Simulation summary

According to DFT (PBEsol), L10 IrV has a volume of 13.4 Å³ per atom. In the lab, it shows a volume of 14.00 Å³/atom (diffraction). At the DFT (PBEsol) level, Ta2Mo4C3 (space group C2/m) (C2/m order with 44% unlike pairs) shows a volume of 12.7 Å³ per atom. According to r2SCAN meta-GGA, rhombohedral CdUO4 (biaxial ε_∥ = +3%, (0001) plane) has a volume of 12.8 Å³ per atom. Measurements on unstrained CdUO4 (Cmmm) find a volume of 14.09 Å³/atom (diffraction). At the r2SCAN meta-GGA level, NpTe (space group Fm-3m) shows a volume of 31.2 Å³ per atom. At the PET-MAD-S 1.6+D3(BJ) (machine-learned potential) level, monoclinic MgCa5Te5S (space group Cm, no. 8) (biaxial ε_∥ = +1.5%, (100) plane) shows a volume of 29.8 Å³ per atom. According to DFT (PBEsol), tetragonal Al4Rh2Mn (space group P4/mmm, no. 123) has a volume of 14.3 Å³ per atom. At the DFT (PBEsol) level, Li2BeSi (space group F-43m) shows a volume of 11.6 Å³ per atom. At the AM05 level, orthorhombic CoRhIrV (space group Pmmm, no. 47) (pressurized to 2 GPa) shows a volume of 12.4 Å³ per atom. According to SevenNet-l3i5 (machine-learned potential), Co2AgCu2In (space group P-6m2) has a volume of 14.3 Å³ per atom. According to HSE06 hybrid DFT, CaIrGaSn (space group Cmc21) (at 0.5 GPa) has a volume of 20.5 Å³ per atom. According to GFN1-xTB (tight binding), Si (space group Pm-3m) (started as Pm-3m) has a volume of 17.4 Å³ per atom. Experimentally, Si (Fd-3m) has a volume of 20.02 Å³/atom (300 K, diffraction). According to r2SCAN meta-GGA, rhombohedral In2Ag3Cu3 (space group R-3m, no. 166) (biaxial ε_∥ = -1.5%, (10-10) plane) has a volume of 16.1 Å³ per atom.